r²SCAN run on AcMg6Zn4(10-10) surface (space group P-6m2, No. 187) (remark: on the Ac side of (10−10), C next to Ac, H to Ac, Mg and Zn) finished: DFT-r2SCAN energy of side-by-side CH4 dissociation products = -0.27 eV
PBEsol run on Zr4O (space group R-3, No. 148) finished: atomic volume = 18.5 A^3/atom
HSE06 run on NaHgAsO4 (space group Cmcm) finished: calculated minimum vertical gap between the valence and conduction bands = 3.43 eV
r2SCAN+rVV10 run on LaSc3Se6 (space group P21/m), (20-1) surface finished: surface energy γ = 0.69 J/m^2
r2SCAN+rVV10 run on Cu2TcCl6 (space group R-3, No. 148) finished: atomic volume = 21.1 A^3/atom
r2SCAN+rVV10 run on CdSb2 (space group I4122, No. 98) finished: shear modulus of elasticity = 16 GPa, E = 42 GPa
PBEsol run on Cr2C (space group Pnnm) finished: shear modulus of elasticity = 162 GPa, E = 412 GPa
r2SCAN+U run on Li3Ni2SbO6 (space group C2/m, No. 12) finished: atomic volume = 9.4 A^3/atom [experimental value: volume = 9.40 Å³/atom (298 K, diffraction)]
r²SCAN run on ErIrP(001) surface (space group Pnma, No. 62) finished: surface energy γ = 1.34 J/m^2
PBE0 run on Zr7TiV16O56 (space group R-3, No. 148) finished: calculated electronic band gap = 4.73 eV
the study of a defect (r2SCAN+rVV10, against HSE06's band edges) run on Cd2Sn2Sb3As (space group C2), interstitial Ge finished: defect formation energy for a midgap Fermi level, minimized over the allowed atomic chemical potentials = 1.62 eV, ΔEf of the interstitial (EF at mid-gap, μ of the pure element) = 1.62 eV
r2SCAN+rVV10 run on Ba2CaTi3O9 (space group P4/mmm, No. 123) finished: electron DOS mass = 2.05 m_e, hole density-of-states effective mass = 5.45 m_e, closest approach in energy of the next band to the lowest conduction band in the vicinity of the CBM = 0.00 eV, electron effective mass in the lightest direction = 0.65 m_e, heaviest principal electron mass = 0.90 m_e, energy of the lowest opposite-spin conduction state above the conduction band minimum = 0.00 eV
r²SCAN run on TbCo2Ge2 (space group I4/mmm, No. 139) finished: atomic volume = 15.8 A^3/atom [experimental value: volume = 15.99 Å³/atom (diffraction)]
rev-vdW-DF2 run on CdI2-type HfS2, non-spin-polarized finished: formation energy per atom = -1.64 eV atom⁻¹
r²SCAN run on GdLuO3 (space group Pnma, No. 62) finished: atomic volume = 13.7 A^3/atom
r²SCAN run on Zr10Al6N (space group P-31m, No. 162), non-spin-polarized finished: atomic volume = 19.5 A^3/atom